When the (102) surface of Pb23SnO24 in Amm2, no. 38 is calculated with r2SCAN+rVV10, the surface energy is 0.40 J/m2.
When the (001) surface of SrAu2GeSe4 in I222 is calculated with r2SCAN+rVV10, the semilocal electron affinity is 4.73 eV and the semilocal ionisation energy is 5.44 eV.
When LiAgTiF6 in P321, no. 150 is calculated with DD-r2SCANH with spin-orbit coupling, the calculated band gap is 6.39 eV.
When BaAlGeH in P3m1, no. 156 is calculated with r2SCAN meta-GGA, the bulk modulus is 51 GPa.
We ran r2SCAN meta-GGA on the (211) surface of Zr4Os2N in Fd-3m, no. 227 and found that its surface energy is 2.31 J/m2.
When the (120) surface of Magnéli phase V4O7 is calculated with r2SCAN+U, the adsorption energy of H on an anion is -0.81 eV.
When the (-211) surface of Pd2Cu13 in P-1 is calculated with r2SCAN meta-GGA, the work function is 4.83 eV.
We ran r2SCAN+rVV10 on the (100) surface of Si2BP in I-42d (against: Si) and found that its semilocal ionisation energy is 4.89 eV and its semilocal electron affinity is 4.38 eV.
We ran HSE06 hybrid DFT on Mg15SnNb32O96 in C2, no. 5 and found that its calculated band gap with spin-orbit coupling is 2.09 eV.
We ran r2SCAN meta-GGA on NaNi3O6 in C2/m, no. 12 (remark: the magnetic order is undecided) and found that its largest atomic moment is 0.81 μB, its magnetisation is 0.00 T and its lead of parallel spins over the best other order is -1 meV per magnetic atom.
We ran r2SCAN+U on Cu6Mn9O20 in Cm, no. 8 and found that its largest atomic moment is 3.98 μB, its magnetisation is 0.92 T and its lead of parallel spins over the best other order is -38 meV per magnetic atom.
When NdAg2Zn3 in P6/mmm is calculated with r2SCAN meta-GGA, the density is 8.29 g/cm³, the energy above competing phases is 0 meV/atom and the states at Fermi level is 0.44 per eV per atom.
When MgF2 (P42/mnm) is measured, the volume is 10.73 Å³/atom (diffraction). We ran r2SCAN+rVV10 on pyrite-type MgF2 and found that its volume is 9.9 Å³/atom.
When the (01-2) surface of Ba3Fe3N5 in P-1 is calculated with r2SCAN meta-GGA, the work function is 1.47 eV.
We ran HSE06 with spin-orbit coupling where it matters, at 300 K on Ag3TeS in P2_1/c, no. 14 (carriers: holes) and found that its density-of-states mass of the holes in HSE06 is 0.60 mₑ.
Experiment gives Cd2ZnSe3 (alloy, P63mc) a band gap of 1.99 eV (295 K, photoluminescence). We ran G0W0 with spin-orbit coupling on Cd2ZnSe3 in Imm2, no. 44 and found that its calculated band gap is 1.81 eV.
When Mn3Sn2Ge in P6/mmm, no. 191 (double counting: fixed, kelvin: 600) is calculated with r2SCAN+DMFT at 600 K with a fixed double counting, paramagnetic, the paramagnet's gap by DMFT is 0.0 eV, the paramagnet's largest lasting local moment along one axis by DMFT is 2.28 μB and the largest instantaneous local moment along one axis by DMFT is 2.82 μB.
We ran r2SCAN meta-GGA on Mn6GeSi in C2/m, no. 12 and found that its density is 6.65 g/cm³, its energy above competing phases is 38 meV/atom, its cohesive energy is 3.67 eV/atom and its states at Fermi level is 0.71 per eV per atom.
When NiZr12Sn3O32 in I-42m, no. 121 is calculated with HSE06 hybrid DFT, the calculated band gap is 1.60 eV.
Experiment gives Ag2(NO3)Br (Pnma) a volume of 16.09 Å³/atom (diffraction). We ran r2SCAN meta-GGA on Ag2(NO3)Br in Pnma, no. 62 and found that its volume is 15.9 Å³/atom.
We ran HSE06+D3 on Sr2CdAs2 in Cmc21 and found that its net magnetic moment is 0.00 μB/atom.
We ran r2SCAN+rVV10 on Bi16RhGe16Te47 in P1, no. 1 and found that its formation energy is -0.17 eV/atom.
When BaCd2O3 in Pmmn, no. 59 is calculated with HSE06 hybrid DFT, the volume is 16.0 Å³/atom.
We ran r2SCAN, against HSE06's band edges on In(Zn) in Zn5In2S8 in I-4m2, no. 119 and found that its defect's donor level, below the conduction-band bottom is 0.08 eV and its defect's deepest level, from the nearer band edge is 0.08 eV.